First-principles data

At the r2SCAN+rVV10 level, Y8Sn3SbTe4 (R-3m) shows a V/N of 29.7 A^3/atom.

According to r2SCAN, Mn6Cu4Sr8O15S4 (C2/m, no. 12) has a V/N of 14.0 A^3/atom.

At the r2SCAN level, InIr2Sr6 (Immm, no. 71) shows a V/N of 34.1 A^3/atom.

At the r2SCAN level, AgK2H3 (Cmce, no. 64) shows a V/N of 18.6 A^3/atom.

At the r2SCAN level, Rh2Hf (Pnma, no. 62) shows a V/N of 15.8 A^3/atom.

At the r2SCAN level, PtNiBa6 (P-31c, no. 163) shows a V/N of 49.0 A^3/atom.

At the r2SCAN+rVV10 level, Pb4SrSe5 (Immm, no. 71) shows a V/N of 29.3 A^3/atom.

At the r2SCAN level, NaH5P2O8 (P21/c, no. 14) shows a V/N of 10.7 A^3/atom. Experiment gives it a volume of 10.69 Å³/atom (diffraction).